DFT results

According to DFT-r2SCAN, MgHfF6 in R-3 has a calculated smallest valence-to-conduction band separation at the same k-point of 8.55 eV. According to DFT-r2SCAN, LuOCl in Amm2 has a ΔE_f of -3.29 eV atom⁻¹. Experimentally, LuOCl (phase not stated) has a formation enthalpy of -227 kcal/mol (298 K). According to DFT-PBE, Sc2H in P-3m1 has a V/N of 16.3 Å^3/atom. At the DFT-PBE level, Mg2TeS in Pna21 shows a net magnetization of 0.00 μB per atom. At the r2SCAN+U level, BeMnF4 in I41/amd shows a ΔE_f of -3.24 eV atom⁻¹. According to DFT-r2SCAN, PtAuSn5Bi2 in R3m has a ΔE_f of -0.11 eV atom⁻¹. At the DFT-r2SCAN level, LiLa4RhO8 in Cmmm shows a ΔE_f of -3.02 eV atom⁻¹. At the DFT-r2SCAN level, Y4Ni4Si7 in Cmcm shows a ΔE_f of -0.87 eV atom⁻¹. According to DFT-PBE, La2CrRhO6 in I4/m has a V/N of 12.2 Å^3/atom. According to DFT-HSE06, Na2GaH5 in I-42d has a calculated smallest valence-to-conduction band separation at the same k-point of 5.02 eV. According to r2SCAN+rVV10, Cu2S in P43212 has a V/N of 14.3 Å^3/atom. Measurements on it find a volume of 15.02 Å³/atom (diffraction). At the DFT-PBE level, Sb2O3 in P-3m1 shows a net magnetization of 0.00 μB per atom. At the DFT-HSE06 level, Fe3CrO6 in R32 shows a calculated smallest valence-to-conduction band separation at the same k-point of 3.36 eV, a volumetric mass density of 5.27 g/cm3 and a decomposition energy (negative if stable) of 12 meV/atom. At the r2SCAN+D4 level, C4N4S in Cm shows a net magnetization of 0.00 μB per atom. According to DFT-PBE, Fe3SnC in Pm-3m has a volumetric mass density of 8.76 g/cm3, a decomposition energy (negative if stable) of 51 meV/atom, an E_coh of 5.10 eV atom⁻¹ and a DOS at the Fermi level of 0.70 per eV per atom. According to r2SCAN+U, Li3Mn2Sb3O12 in P1 has a ΔE_f of -1.93 eV atom⁻¹. According to the RPA on the volume (on PBEsol's orbitals), Zn3VSiN5 in P1 has a volume in the random-phase approximation of 11.20 Å^3/atom. At the r2SCAN+rVV10 level, LuBiV2O8 in I-4m2 shows a net magnetization of 0.00 μB per atom. At the DFT-r2SCAN level, ThNi8BeSi4 in I4/mcm shows a net magnetization of 0.00 μB per atom. At the DFT-r2SCAN level, NiPd3Be in P4mm shows a volumetric mass density of 10.20 g/cm3, an E_coh of 4.42 eV atom⁻¹ and a DOS at the Fermi level of 0.738 per eV per atom. At the DFT-r2SCAN level, GdTaB4 in P6/mmm shows a ΔE_f of -0.75 eV atom⁻¹. According to DFT-HSE06, Ra2LaReO6 in Fm-3m has a ΔE_f of -2.57 eV atom⁻¹. According to DFT-PBE, Zr2WFe3 in P63/mmc has a largest local moment of 1.53 μB, a saturation magnetization of 0.00 T, an abs(P(E_F)) of 0.0 % and a lowest energy among non-FM spin configurations, referenced to FM of -26 meV per magnetic atom. According to DFT-r2SCAN, rutile CrO2 in P42/mnm has a ΔE_f of -2.19 eV atom⁻¹. Measurements on CrO2 (P42/mnm) find a formation enthalpy of -598 kJ/mol, or -2.07 eV/atom (298 K).